Benchmark for C5H11N3S (P21/c)

Volume: calculated: r²SCAN+rVV10 8.58 Å³/atom | lab: 9.18 Å³/atom (213 K, diffraction); 9.62 Å³/atom (220 K, diffraction)